ordered Si0.5Ge0.5 [P3m1] was studied in PBEsol, where its lowest optical phonon at the zone centre (negative if imaginary) equals 55.85 cm⁻¹. Within PET-OMAD-S (machine-learned potential), cadmoselite (CdSe) (-2.4% (0001) biaxial strain) is found to have a lowest optical phonon at the zone centre (negative if imaginary) of 30.21 cm⁻¹. ordered Ga0.5Al0.5N [P4/mmm] (-0.8% (001) biaxial strain) was studied in PBEsol, where its lowest optical phonon at the zone centre (negative if imaginary) equals 229.8 cm⁻¹, its mean electronic relative permittivity equals 6.430, its long-wavelength refractive index (mean over directions) equals 2.536 and its birefringence (extraordinary less ordinary index) equals 0.024. Experimentally, Ga0.5Al0.5N (alloy, P63mc) has an electronic permittivity of 4.4 (film, in the basal plane, infrared ellipsometry). Co2RuTa [P4/mmm] was studied in PBEsol, where its lowest optical phonon at the zone centre (negative if imaginary) equals 141.0 cm⁻¹. hcp Co [P63/mmc] was studied in PBEsol, where its lowest optical phonon at the zone centre (negative if imaginary) equals 162.4 cm⁻¹. Within EAM (force field), 2H-Au is found to have a lowest optical phonon at the zone centre (negative if imaginary) of 46.99 cm⁻¹. ReNaO4 [I41/a] (+3.6% (001) biaxial strain) was studied in PBEsol, where its lowest optical phonon at the zone centre (negative if imaginary) equals 72.13 cm⁻¹, its mean electronic relative permittivity equals 2.998, its long-wavelength refractive index (mean over directions) equals 1.732 and its birefringence (extraordinary less ordinary index) equals 0.072. HfSSe [P2/m] (+1.5% (100) biaxial strain) was studied in PBE+D3(BJ), where its lowest optical phonon at the zone centre (negative if imaginary) equals 56.49 cm⁻¹. NaIF2 [R-3m] was studied in PBEsol, where its lowest optical phonon at the zone centre (negative if imaginary) equals -71.31 cm⁻¹. Within GFN1-xTB (tight binding), Si3GeSn2 [I-4m2] (at p = 1 GPa) is found to have a lowest optical phonon at the zone centre (negative if imaginary) of 20.79 cm⁻¹. Within PBEsol, α-GaLiO2 [R-3m] (+2.4% [11-20] uniaxial strain, lateral dimensions fixed) is found to have a lowest optical phonon at the zone centre (negative if imaginary) of 188.4 cm⁻¹, a mean electronic relative permittivity of 3.776 and a long-wavelength refractive index (mean over directions) of 1.943. Experimentally, unstrained GaLiO2 (Pna21) has an electronic permittivity of 2.99 (along a, spectroscopic ellipsometry) and a refractive index of 1.7311 (single crystal, at 620 nm, least principal value). Sn3ScN4 [Pm-3m] was studied in PBE, where its lowest optical phonon at the zone centre (negative if imaginary) equals 79.63 cm⁻¹. S [P3221] (+3% [1-100] uniaxial strain) was studied in PBE+D3(BJ), where its lowest optical phonon at the zone centre (negative if imaginary) equals 129.8 cm⁻¹. TiHgCO [P3m1] (fixed HgZrCO cell) was studied in MACE-MPA-0 (machine-learned potential), where its lowest optical phonon at the zone centre (negative if imaginary) equals -36.17 cm⁻¹. Within MACE-MPA-0 (machine-learned potential), Ti2LaKO6 [Amm2] is found to have a lowest optical phonon at the zone centre (negative if imaginary) of 57.65 cm⁻¹. Within PBE, ordered Ba0.5Sr0.5Si2 [P-3m1] is found to have a lowest optical phonon at the zone centre (negative if imaginary) of 81.37 cm⁻¹. Within rigid-ion Morse (force field), SnMg2GeO6 [R3] (at p = 8 GPa) is found to have a lowest optical phonon at the zone centre (negative if imaginary) of 190.3 cm⁻¹. Within PET-OMat-S (machine-learned potential), beta-PbO2 (+0.8% [110] uniaxial strain) is found to have a lowest optical phonon at the zone centre (negative if imaginary) of -39.26 cm⁻¹. Ti2ZrSi2Ge [Cmmm] was studied in PET-OMat-S (machine-learned potential), where its lowest optical phonon at the zone centre (negative if imaginary) equals -63.51 cm⁻¹. Hg2CdSeTe2 [P3m1] (+5.4% shear, axes [1-100] and [11-20]) was studied in PET-OMAD-S+D3(BJ) (machine-learned potential), where its lowest optical phonon at the zone centre (negative if imaginary) equals 13.14 cm⁻¹. CoRhRuTa [Pmmm] (+3% [010] uniaxial strain, lateral dimensions fixed) was studied in PET-OMat-S (machine-learned potential), where its lowest optical phonon at the zone centre (negative if imaginary) equals 110.9 cm⁻¹. GaSb [I-4m2] (-2.25% uniaxial strain along [110]) was studied in PET-MAD-S 1.6 (machine-learned potential), where its lowest optical phonon at the zone centre (negative if imaginary) equals 75.43 cm⁻¹. beta-SbO2 [C2/c] (-3% uniaxial strain along [100]) was studied in PET-OMAD-S+D3(BJ) (machine-learned potential), where its lowest optical phonon at the zone centre (negative if imaginary) equals 86.91 cm⁻¹. Within MACE-MPA-0 (machine-learned potential), NbSiCSn [P3m1] is found to have a lowest optical phonon at the zone centre (negative if imaginary) of -47.59 cm⁻¹.